Calculated properties

NiSiO4 (Cmcm); r2SCAN+U; formation energy from the elements: -1.64 eV per atom
brookite TiO₂ (Pbca, No. 61); the RPA on the bulk modulus (on r2SCAN's orbitals); bulk modulus K calculated within the RPA: 231 GPa [expt.: TiO2 (P42/mnm): bulk modulus = 213 GPa (Hill average of measured elastic constants)]
hexagonal MnSrGeO₅ (P6₃/mmc, No. 194); r2SCAN+U; ρ: 5.15 g/cc; energy relative to competing phases: 117 meV atom⁻¹
RuSnSi2As5 (P4mm); r2SCAN+rVV10; magnetization M: 0.00 Bohr magnetons per atom